Crystal, Space group, Method, Result, observed
orthorhombic Fe2MgO4, #74, BLYP, K_0 148 GPa, "Fe2MgO4 (inverse spinel, Fd-3m): bulk modulus = 182 GPa (powder)"
CuSiO3·H2O dioptase, -, vdW-DF2, formation energy per atom -1.6 eV atom⁻¹, formation enthalpy = -324.8 kcal/mol for CuSiO3(H2O) (dioptase)